Computed values

Within rev-vdW-DF2, a (110)-oriented Hf5In surface (#123) (8.8 Å film) (remark: doubtful: it includes the strain energy of another functional's geometry) is found to have a specific surface energy of 1.78 J m⁻².
Within HSE06+D3, a Te-for-I substitution (site 1 of 2) in NbBr2I2 (#71) (1 in 16) is found to have a theoretical widest DOS gap near the Fermi level EF of 1.359 eV, a theoretical electronic gap between occupied and empty levels of 1.359 eV, a cell spin magnetic moment of 1 Bohr magnetons and a highest spin magnetic moment among all atomic sites of 0.439 Bohr magnetons.
Within SG4, a (001)-cut slab of LaRuSn (about 10 Å thick (on the ordered crystal's own axes)) is found to have a DOS within ~0.2 eV of EF of 0.468 states/eV per atom.
a (100)-oriented Fe5Pd7 surface (#12) (19.8 Å film) was studied in DFT (LDA), where its theoretical band-gap energy equals 0.00 eV.
A neutral Co interstitial in Co2Al2Ge (P-3m1) (30-atom cell) was studied in AM05, where its DOS within ~0.4 eV of EF equals 0.533 states/eV per atom.
Within PET-OMat-S (machine-learned potential), a Ni-for-Pd substitution (site 1 of 4) in Pd9CuSn2 (#123) (1 in 18) is found to have a substitution energy of 0.23 eV.
Within DFT-PBEsol, a Fe-for-Ni substitution in nickel(II) fluoride (#65) (1 in 8) (remark: doubtful: it relaxed to a cell whose proportions differ from the given one's by over 8%) is found to have a substitution energy of -0.64 eV.
Within DD-r²SCANH, a neutral P monovacancy in CsCaP (#129) (48-atom cell) is found to have a theoretical widest DOS gap near the Fermi level EF of 1.444 eV and a highest spin magnetic moment among all atomic sites of 0.027 Bohr magnetons.
Sb substituting for Se (site 3 of 4) in HfZr2TaSe8 (P2/m) (1 in 16) was studied in r²SCAN+rVV10 (remark: doubtful), where its substitution energy equals 1.80 eV.
MnRhAs (P63mc) was studied in DFT-PBEsol, where its net spin moment equals 1.12 Bohr magnetons per atom.
Within vdW-DF2, a (101)-oriented scheelite-type calcium molybdate surface (#88) (9.5 Å film) is found to have a theoretical band-gap energy of 3.88 eV. When bulk CaMoO4 (tetragonal scheelite, I41/a) is measured, the band gap is 3.79 eV (powder, UV-vis diffuse reflectance).
Neutral antisite Si on the Sn sublattice in SnSi5CGe5 (#25) (48-atom cell) was studied in GFN1-xTB (tight binding), where its DOS within ~0.4 eV of EF equals 0.071 states/eV per atom.